Calculated properties

At the rev-vdW-DF2 level, Th3P4-type La3Te4 shows a V/N of 31.8 Å^3/atom. When it is measured, the volume is 31.79 Å³/atom (diffraction).

At the DFT-PBEsol level, fcc Pd shows a V/N of 14.6 Å^3/atom. When Pd (Fm-3m) is measured, the volume is 14.71 Å³/atom (diffraction).